Computed values

Crystal; Symmetry; Case; Functional; Remark; Atomic volume [Å^3/atom]; observed
Hf₂ZrO₆; P3̄m1; at a pressure of 5 GPa; r²SCAN; -; 10.6; -
Sc2FeO3S; P-6m2; spins alternating (0001) planes; GGA-PBEsol; -; 14.3; -
NbW₃S₄Se₄; P3m1; -; PBE+D3(BJ); -; 18.9; -
CeFeCoGe₂; I4̄m2; biaxially strained by -1% in the (001) plane; GGA-PBEsol; -; 15.6; -
SnHf₃C₂Ge₂; P3m1; -; GGA-PBE; -; 20.3; -
Fe₂CoPt; Pmm2; -; EAM (force field); doubtful: it relaxed to a cell whose proportions differ from the given one's by over 8%; 11.7; -
K₂CuSbBr₆; Fm3̄m; -; GGA-PBEsol; -; 30.6; -
ZrNbIr2; Amm2; -; r²SCAN; -; 17.3; -
InAl3AsBi3; Cm; -2.4% biaxial strain in the (001) plane; r²SCAN; -; 30.1; -
WSTe; P6̄m2; at a pressure of 6 GPa; PBE+D3(BJ); -; 18.8; -
ordered Cd₀.₅Hg₀.₅S; P3m1; -; GGA-PBE; -; 26.6; -
YSc2AlN4; P2/m; -; GGA-PBEsol; -; 11.4; -
alpha-Si₃N₄; -; biaxially strained by +1% in the (0001) plane; GGA-PBEsol; -; 10.7; unstrained Si3N4 (P31c): volume 10.49 Å³/atom (diffraction)
MnCoPd3Ni3; P-4m2; +3% biaxial strain in the (100) plane; PET-OMat-S (machine-learned potential); -; 13.2; -
WAg; Pm3̄m; -; rev-vdW-DF2; -; 16.5; -
Au6InSn; P4/mmm; -; revPBE; -; 19.8; -
Bi₅SbSe₄Te₅; Cm; biaxially strained by +1.2% in the (001) plane; PBE+D3(BJ); -; 31.2; -
face-centered cubic Au; -; -; GGA-PBEsol; -; 17.0; volume 16.96 Å³/atom (diffraction)
TiCl4; P2/c; -; PBE+D3(BJ); -; 24.8; TiCl4 (P21/c): volume 29.62 Å³/atom (150 K, diffraction)
Ti2VWSi8; C222; -1% biaxial strain in the (001) plane; CHGNet 0.3.0 (machine-learned potential); -; 13.5; -
Mn₂ZnTe₃; P3̄m1; ε_[0001] = -1.5%, uniaxial; DFT-LDA; -; 20.8; -
MgBe2P2; P-3m1; -2.4% uniaxial strain along [11-20]; GGA-PBE; -; 14.1; -
Na₂O; Pn3̄m; -; GGA-PBE; -; 21.5; Na2O (Fm-3m): volume 14.25 Å³/atom (diffraction)
WTi₃CN₃; P3m1; ε_[112̄0] = +1.5%, uniaxial; GFN1-xTB (tight binding); -; 9.8; -
CaB₆; Pm3̄m; biaxially strained by +2.4% in the (110) plane; rVV10; -; 10.5; unstrained CaB6 (Pm-3m): volume 10.17 Å³/atom (diffraction)
pyrophanite (MnTiO₃); -; -; PET-OMat-S (machine-learned potential); not the ground state; 11.3; volume 10.89 Å³/atom (diffraction)
Co3Au3Sn2; Amm2; -1% uniaxial strain along [100]; GGA-PBEsol; -; 16.2; -
H₂Cd₂SiO₅; Imm2; -; MACE-MPA-0 (machine-learned potential); -; 14.6; -
SnGeBi2Te5; R3m; -1% biaxial strain in the (0001) plane; rev-vdW-DF2; -; 32.7; -
FeCoMnNi; Pmmm; -; MACE-MPA-0 (machine-learned potential); -; 11.5; -
γ-P3N5; Imm2; -3.6% uniaxial strain along [001]; GGA-PBEsol; -; 9.0; unstrained P3N5 (Imm2): volume 9.25 Å³/atom (diffraction)
ordered Hf₀.₅Zr₀.₅Si₂; F222; -; optB86b-vdW; -; 16.3; -